formula	space group	case	theory	remark	result	experiment
VTa3N4	P-6m2	-	GGA-PBEsol	-	mass density 13.33 g cm⁻³; avg. NN distance rNN 2.166 angstrom; unit-cell edge length a 2.885 angstrom; cell parameter along the c axis 11.23 angstrom; average Ta-site bond length (6 nearest neighbors) 2.202 angstrom	-
Ta2Si	I4/mcm	-	GGA-PBEsol	-	out-of-plane (c-axis) ρλ product 15.65 10⁻¹⁶ Ω m²	-
rhombohedral ZnSiN2	R-3m	(11-20) plane strained biaxially by +2%	GGA-PBEsol	-	cell volume per atom 8.8 Å³/atom	-
tetragonal KLiTe	P4/nmm	-	PET-OMAD-S (machine-learned potential)	-	bulk modulus B 20 GPa	-
rhombohedral RbInSe2	R-3m	-	GGA-PBEsol	-	electron effective mass m* 0.13 m_0	-
trigonal In2GaN3	P-3m1	constrained to the In2AlN3 lattice	HSE	-	calculated minimum direct band gap 2.083 eV	-
trigonal Hf2ZrC2N	P-3m1	-	r²SCAN	doubtful: it includes the strain energy of another functional's geometry	formation energy -1.48 eV/atom	-
rocksalt TaC	-	-	GGA-PBE	-	average DOS within approximately ±0.4 eV of the Fermi level 0.319 states/eV per atom; intraband plasma frequency ωp (isotropic average) 8.152 eV; (ρλ)_avg over directions 7.075 10⁻¹⁶ Ω m²	plasma energy = 7.9 eV (fit to optical phase data)
2H-SnS2	-	(0001) biaxial strain, ε∥ = -3%, ε⊥ = 0	LDA (VWN)	-	hole eff. mass (directional harmonic avg.) 0.494 m_0	-
Cu3Au-type HfIr3	-	-	GGA-PBEsol	-	lowest zone-centre optic mode frequency (negative when imaginary) 134.6 cm^-1; e-ph coupling constant 0.381; electronic mean free path at room temperature 9.531 nm	-
rhombohedral ordered InP0.5Sb0.5	R-3m	-	PET-OMat-S (machine-learned potential)	without LO-TO splitting	highest Γ-point phonon frequency 172 cm^-1	-
trigonal TiTa3Al2C2	P3m1	constrained to the TiW3Al2C2 lattice	GGA-PBEsol	-	average DOS within approximately ±0.2 eV of the Fermi level 0.309 states/eV per atom	-
trigonal Ru2IrNi	P3m1	-	MACE-MPA-0 (machine-learned potential)	-	elastic stiffness coefficient c44 121.0 GPa; ν_VRH 0.281; speed of sound (longitudinal, polycrystalline) 5.881 km s⁻¹; vt (polycrystal) 3.244 km s⁻¹; elastic-constant Debye temperature TD 453.4 K	-
HT-LiCoO2	-	(0001) plane strained biaxially by +1.2%	PET-OMat-S (machine-learned potential)	-	cell volume per atom 8.3 Å³/atom	unstrained LiCoO2 (R-3m): volume = 8.04 Å³/atom (298 K, diffraction)
Al3InSb4	P-43m	-	PET-OMAD-S (machine-learned potential)	-	speed of sound (longitudinal, polycrystalline) 4.235 km s⁻¹; vt (polycrystal) 2.378 km s⁻¹; elastic-constant Debye temperature TD 252.6 K	-
hcp Zn	-	(0001) plane strained biaxially by -1.2%	GGA-PBE	-	average electron speed at the Fermi level 13.94 10⁵ m/s; intraband plasma frequency ωp (isotropic average) 9.325 eV; Drude plasma frequency for light polarized in the basal plane 8.408 eV; Drude plasma frequency for light polarized along c 10.93 eV; (ρλ)_avg over directions 9.081 10⁻¹⁶ Ω m²; bulk resistivity × MFP, basal plane 10.64 10⁻¹⁶ Ω m²	unstrained Zn (P63/mmc): plasma energy = 10 eV, plasma energy = 10.01 eV